Simulation summary

DFT-LDA run on C54-TiSi2, (010)-plane biaxial strain: +1% finished: volume = 14 Å³/atom [expt.: unstrained TiSi2 (Fddd): volume 14.14 Å³/atom (diffraction)]
GGA-PBEsol run on L12 TiIr3 finished: volume = 14 Å³/atom [expt.: volume 14.36 Å³/atom (diffraction)]
G0W0+BSE run on BaSrCdB2O6 (Cm) finished: refractive index at 589 nm with excitons = 1.851
r²SCAN run on D1a WNi4, uniaxial strain ε = -1% along [100] (remark: without LO-TO splitting) finished: highest zone-center phonon = 272 cm-1
HSE run on ordered BaZn0.5Cd1.5Ge2 (C222) finished: theoretical band gap = 0.0 eV
r²SCAN run on perovskite LaLuO3, (001) in-plane biaxial strain of +2%, no out-of-plane cell relaxation (remark: without LO-TO splitting) finished: highest zone-center phonon = 598 cm-1
PET-OMat-S (machine-learned potential) run on Ag2Rh5 (I4/mmm), uniaxial strain ε = +3% along [001] finished: volume = 15 Å³/atom
SevenNet-l3i5 (machine-learned potential) run on PbSe2 (I4/mcm) finished: lowest optical phonon at the zone centre (negative if imaginary) = 30.54 cm⁻¹
PET-OMAD-S (machine-learned potential) run on GaAl2BN4 (Pm) finished: shear modulus (Hill average) = 121.2 GPa, Young's modulus (Hill average) = 306.6 GPa, Poisson's ratio (Hill average) = 0.265, Vickers hardness (empirical estimate) = 18.31 GPa, longitudinal speed of sound in a polycrystal = 9.509 km/s, transverse speed of sound in a polycrystal = 5.380 km/s
GGA-PBEsol run on ThSi2-type YSi2 (I41/amd), (001) in-plane biaxial strain of +1.5%, no out-of-plane cell relaxation finished: lowest optical phonon at the zone centre (negative if imaginary) = 101.5 cm⁻¹
PBEsol+D3(BJ) run on KIF2 (P63/mmc) finished: elastic constant C44 = -4.80 GPa
r2SCAN+D3(BJ) run on Bi2SSeTe (P21/m) finished: lowest optical phonon at the zone centre (negative if imaginary) = 37.33 cm⁻¹